DFT results

A neutral Zn vacancy in LiZn3 in P63/mmc (24-atom cell, Zn-rich) was studied in DFT (PBE), where its E<sub>form</sub> equals 0.85 eV.
VCoAg(100) surface in Imm2 (7.4 Å thick film) was studied in PW91 (remark: doubtful), where its work function φ equals 4.14 eV.
A free-standing 2D crystal of magnesium chloride in Pmma (3 monolayers) was studied in r²SCAN+D3(BJ), where its directionally averaged hole effective mass (harmonic mean) equals 1.074 m_0.
A neutral Hg-site vacancy (site 2 of 3) in CdHgS<sub>2</sub> in P3m1 (36 atoms per supercell, pure elements as reference) was studied in WC, where its E<sub>form</sub> equals 2.89 eV.
Within PBE0@PBE, Ga<sub>3</sub>PAs<sub>2</sub>(11-20) surface in P3m1 (7.9 Å thick film) is found to have an electron affinity (EA) of 3.48 eV.
Within r2SCAN meta-GGA, a free-standing 2D crystal of In<sub>3</sub>GaTe<sub>4</sub> is found to have an average in-plane Young's modulus Y<sub>2D</sub> of 48.15 N/m and an E<sub>mix</sub> (reference: InTe and GaTe sheets of the same type) of 12.82 meV atom⁻¹.
Within r2SCAN meta-GGA, W on the Nb site in HfNbCN in P3m1 (25% W-doped) is found to have a length of lattice vector a of 3.089 Å, a cell length c of 5.459 Å, an average distance from the impurity site to the 6 nearest atoms of 2.200 Å and a relative change in mean atomic volume of -1.171 %.
A neutral S vacancy (site 3 of 3) in Mo2S3Se in P3m1 (24-atom cell, from the pure elements) was studied in vdW-DF-C09 (remark: doubtful: it includes the strain energy of another functional's geometry), where its E<sub>form</sub> equals 3.74 eV.
When Bi2Te3 (R-3m) is measured, the ionisation energy is 5.3 eV (photoemission threshold). A sheet of Bi2Te3 in R-3m (1 layer) was studied in DFT-LDA, where its IP equals 5.50 eV.
Sn<sub>3</sub>STe<sub>2</sub> in P-3m1 was studied in r2SCAN meta-GGA, where its length of lattice vector a equals 4.377 Å and its cell length c equals 10.67 Å.
In experiments on SnSe2 (P-3m1), the volume is 25.64 Å³/atom (diffraction). 1T-SnSe2 in P-3m1 was studied in PBE+D3(BJ), where its volume per atom equals 25.6 Å^3/atom.
Au on the Fe site in a sheet of iron(II) sulfide (12.5% Au-doped) was studied in DFT (PBE), where its D(E) averaged from about 0.4 eV below to about 0.4 eV above E<sub>F</sub> equals 0.548 states/eV per atom.
Within DFT (PBE), Sb on the Mg site in CaMgF<sub>4</sub> in Cmmm (1 of 4 replaced) is found to have a ΔE<sub>sub</sub> of 5.81 eV.
Pb on the Bi site (site 1 of 2) in ScBi<sub>2</sub>GaO<sub>6</sub> in R3 (1 of 8 replaced) was studied in SCAN (remark: doubtful: it includes the strain energy of another functional's geometry), where its ΔE<sub>sub</sub> equals 0.87 eV.
As measured, undoped ZnSe0.5Te0.5 (alloy, F-43m) has a band gap of 2.3 eV. Within HSE06@PBE, neutral Te on the Se site in Zn<sub>2</sub>SeTe in R3m (28-atom simulation cell) is found to have a calculated largest eigenvalue gap in the neighborhood of the Fermi level of 1.711 eV and a calculated E<sub>gap</sub> (HOMO-LUMO) of 1.711 eV.
Experimentally, BiFeO3 (R3c) has an ordered moment of 3.75 μB (R3c, for Fe). Within DFT (PBEsol), rhombohedral BiFeO3 in R3c is found to have a maximum local spin moment of 3.610 Bohr magnetons.